DFT results

Compound, Space group, Case, Theory, Atomic volume [Å3/atom], measured
hexagonal cadmium sulphide, -, uniaxially strained by +1% along [1-100], DFT-PBEsol, 25, unstrained CdS (P63mc): volume 25.12 Å³/atom (diffraction)
Mg3SnSe2Te2, "R3m, rhombohedral", (11-20) in-plane biaxial strain of -2.4%, DFT-PBEsol, 24, -
Co3Ni, "R-3m, rhombohedral", -, MACE-MPA-0 (machine-learned potential), 11, -
MgIr2Al2, "Pmmn, orthorhombic", -, DFT-PBEsol, 16, -